Simulation summary

With r²SCAN+rVV10, we obtain for rhombohedral ordered Ba2Hg0.5Cd0.5Sn (10-10) in R-3m (slab thickness = 5.2 Å) a surface energy of 0.65 J/m^2.
With PW91, we obtain for the (11-20) surface of Pb3SSeTe in P3m1 (6.5 Å film) (remark: doubtful: it includes the strain energy of another functional's geometry) a surface energy of 0.42 J/m^2.
With RPBE, we obtain for hexagonal Ni3Sn (0001) in P63/mmc (slab thickness = 8.4 Å) (remark: doubtful) a near-Fermi-level density of states (DOS, window half-width ≈ 0.2 eV) of 0.914 states/eV per atom.
Calculations on trigonal Ga3PAs2 in P3m1 (+0.5% in-plane biaxial strain, (0001)-oriented (pseudocubic {111})) with PBE0@PBE yield a computed largest energy gap near the Fermi level of 1.902 eV and a computed ε(lowest unoccupied) − ε(highest occupied) of 1.902 eV.
With r²SCAN, we obtain for KCdSb in P4/nmm a cell length a of 4.827 Å, a c of 8.283 Å, a ρ of 4.702 g/cm^3, an avg. NN distance rNN of 3.180 Å and a shortest nearest-neighbor distance of 2.979 Å. Experimentally, it has a = 4.778, c = 8.277 Å (tetragonal, powder XRD).
Calculations on orthorhombic BaSrBi (010) in Imm2 (slab thickness = 5.3 Å) with GGA-PBE yield a workfunction of 2.07 eV.
Calculations on rutile-type zirconia (001) (slab thickness = 8.2 Å) with GGA-PBE yield a surface energy of 1.76 J/m^2. As measured, ZrO2 (amorphous) has a mean surface energy of 0.7 J/m² (surface enthalpy, derived from calorimetric data).
Calculations on the (110) surface of IrTe2 in C2/m (9.3 Å film) with GGA-PBE yield a workfunction of 4.91 eV. In the lab, IrTe2 (P-3m1) shows a work function of 5.3 eV (single crystal, (001) face, 298 K, photoemission secondary-electron edge).
With GGA-PBEsol, we obtain for the (100) surface of Co2GeSi in P21 (17.9 Å film) an avg. NN distance rNN of 2.316 Å, a slab thickness d between the centres of the outermost atoms of 16.60 Å and a shortest nearest-neighbor distance of 2.263 Å.
Calculations on trigonal B6P5N in P31m with GGA-PBEsol yield a computed bandgap energy of 0.75 eV.
Calculations on a Zr_Si^{×} center (site 2 of 2) in monoclinic SnZrGe2Si2N8 in Pm (relative to the pure elements, supercell of 28 atoms) with r²SCAN yield a ΔEf of 0.29 eV.
With AM05, we obtain for tetragonal La2Bi (100) in I4/mmm (slab thickness = 9.3 Å) a workfunction of 2.15 eV.
Calculations on a 2D sheet of rhombohedral GeBi2Te4 in R3m (layer count 2) with r²SCAN+rVV10 (remark: doubtful) yield an electron affinity of 4.22 eV.
With r²SCAN, we obtain for orthorhombic Ru2Pt in Immm a volume of 14.1 Å³ per atom.
With r²SCAN, we obtain for a (001) surface slab of cesium iodide (roughly 8 Å in thickness, outermost Cs sites occupied by Tl) an electron affinity of 2.54 eV.
With PW91, we obtain for rhombohedral octalithium stannate in R-3 a computed largest energy gap near the Fermi level of 4.143 eV and a computed ε(lowest unoccupied) − ε(highest occupied) of 4.143 eV.
Calculations on tetragonal InGa2Sb3 (100) in I-4m2 (slab thickness = 8.9 Å) with GGA-PBEsol yield an electron affinity of 4.05 eV.
Calculations on cubic zinc telluride (110) in F-43m (slab thickness = 8.5 Å) with HSE yield an E_vac − E_VBM of 5.62 eV. As measured, it has an ionisation energy of 5.75 eV ((110) face).
With GGA-PBE, we obtain for SiO2 in P1 a cell length a of 4.960 Å, a b of 7.142 Å and a c of 7.144 Å.
With GGA-PBE, we obtain for a Ni_Pd center in orthorhombic PtPdSi2 in Pmn21 (1 of 8 replaced) a substitution energy E_sub of 0.17 eV.
Calculations on a V_N^{×} center (site 1 of 2) in beta-silicon nitride in P63/m (in the silicon-rich limit, using a cell of 28 atoms) with DFT-LDA (remark: doubtful: it includes the strain energy of another functional's geometry) yield a ΔEf of 3.91 eV.
With DFT-LDA, we obtain for Ge3Si2C in Imm2 a cell length a of 3.647 Å, a b of 10.91 Å and a c of 5.159 Å.
With GGA-PBE, we obtain for trigonal ordered Hg0.5Zn0.5Se (11-20) in P3m1 (slab thickness = 4.1 Å) an electron affinity of 3.49 eV.
With PBE+D3(BJ), we obtain for monoclinic ordered Hf0.5Zr0.5S2 in C2/m (remark: doubtful) an electron effective mass of 0.59 m_0.
With GFN1-xTB (tight binding), we obtain for cubic Cu3AgBr4 in P-43m an electron effective mass of 0.43 m_0.
Calculations on orthorhombic LaSO (110) in Cmce (slab thickness = 8.1 Å) with r²SCAN yield a computed bandgap energy of 2.33 eV. When LaSO (Cmce) is measured, the optical gap is 2.56 eV (the onset of absorption within the sulphur pairs, at an unstated temperature, by diffuse reflectance, on a powder).
Calculations on trigonal magnesium germanium nitride (11-20) in P3m1 (slab thickness = 4.8 Å) with GGA-PBEsol yield an E_vac − E_VBM of 5.28 eV.
With GGA-PBEsol, we obtain for beta-tin nitride an elastic modulus C44 of 33.78 GPa.
Calculations on K5BaSrSb3 in I-4m2 with PET-MAD-S 1.6 (machine-learned potential) yield a B0 of 16 GPa.
Calculations on Ti substituting for Sc (6-fold site) in Sc2ZnO4 in R3m (1 in 8) with GGA-PBEsol (remark: doubtful: the moment doesn't fit the electron count, so bands are partly filled on this k-mesh) yield a net spin magnetisation per cell of 0.748 Bohr magnetons and a largest atomic spin magnetic moment of 0.525 Bohr magnetons.
Calculations on L10 CoPt in P4/mmm with GGA-PBEsol yield an enthalpy of formation of -0.07 eV/atom.
Calculations on a V_Ge^{×} center (site 6 of 12) in triclinic SnPbSi10Ge12 in P1 (relative to the pure elements, supercell of 24 atoms) with GGA-PBEsol (remark: doubtful: it includes the strain energy of another functional's geometry) yield a ΔEf of 2.17 eV.